DFT results

Task: estimate the DFT-PBE result for Au3Ho (space group I4/mmm, #139).
Answer: E_form -0.69 eV atom⁻¹

Q: What does DFT (r2SCAN) give for K2NaAlH5 (space group C2/m)?
A: The E_form is -0.29 eV atom⁻¹.

Task: estimate the DFT-PBE result for SrI2 (strontium iodide) (space group Fm-3m, #225).
Answer: E_form -1.67 eV atom⁻¹
In experiments on SrI2 (Pbca), the formation enthalpy is -135.5 kcal/mol (298 K).

Task: estimate the DFT (r2SCAN) result for ThSbF (space group P4/nmm).
Answer: E_form -2.33 eV atom⁻¹

Q: What does r2SCAN+U give for K2O5V2 (space group Cc, #9)?
A: The E_form is -2.34 eV atom⁻¹.

Q: What does r2SCAN+U+rVV10 give for FeI4Rb2 (space group P21, #4)?
A: The E_form is -1.17 eV atom⁻¹.

Task: estimate the DFT (r2SCAN) result for Li4CuCl5 (space group P3m1).
Answer: E_form -1.75 eV atom⁻¹

Task: estimate the DFT (r2SCAN) result for zinc-blende CdTe (space group F-43m).
Answer: E_form -0.57 eV atom⁻¹
In experiments on CdTe (F-43m), the formation enthalpy is -24.3 kcal/mol (298 K).

Q: What does DFT (r2SCAN) give for As2CuDy (space group P4/nmm, #129)?
A: The E_form is -0.95 eV atom⁻¹.

Q: What does r2SCAN+rVV10 give for Cs2S5Sn2 (space group R3, #146)?
A: The E_form is -0.89 eV atom⁻¹.

Q: What does DFT (r2SCAN) give for BeH7LaMg (space group P212121, #19)?
A: The E_form is -0.35 eV atom⁻¹.

Task: estimate the hybrid DFT (HSE06) result for Cl3Cu2Rb (space group Cmc21, #36).
Answer: E_form -1.14 eV atom⁻¹

Q: What does r2SCAN+U give for CrO7PV (space group P1, #1)?
A: The E_form is -2.23 eV atom⁻¹.

Task: estimate the DFT (r2SCAN) result for KGaH4 (potassium gallium hydride) (space group Pnma, #62).
Answer: E_form -0.26 eV atom⁻¹

Q: What does r2SCAN+rVV10 give for Ge2LaLi7 (space group R-3m, #166)?
A: The E_form is -0.37 eV atom⁻¹.

Q: What does r2SCAN+rVV10 give for KTl2Ag3S3 (space group P4/nmm)?
A: The E_form is -0.44 eV atom⁻¹.

Q: What does r2SCAN+rVV10 give for Re3SiAs6 (space group Fmm2)?
A: The E_form is -0.19 eV atom⁻¹.

Q: What does r2SCANh give for CdLi2O4Ti (space group I-42m, #121)?
A: The E_form is -2.43 eV atom⁻¹.

Task: estimate the hybrid DFT (HSE06) result for LaCoO3 (lanthanum cobaltite) (space group P-1, #2).
Answer: E_form -2.46 eV atom⁻¹
Measurements on LaCoO3 (R-3c) find a formation enthalpy of -1232 kJ/mol (powder, 298.15 K, acid solution calorimetry).

Task: estimate the DFT-PBE result for Cr3Hf2O12Ta2 (space group C2/m, #12).
Answer: E_form -2.54 eV atom⁻¹

Q: What does r2SCAN+U give for CsFeO8W2 (space group P-3m1, #164)?
A: The E_form is -2.13 eV atom⁻¹.

Q: What does DFT-PBE give for antiperovskite NNd3Tl?
A: The E_form is -0.80 eV atom⁻¹.

Task: estimate the DFT (r2SCAN) result for CsO5V2 (space group Pmmn, #59).
Answer: E_form -2.58 eV atom⁻¹

Q: What does DFT (r2SCAN) give for AuHgNp (space group P63/mmc, #194)?
A: The E_form is -0.50 eV atom⁻¹.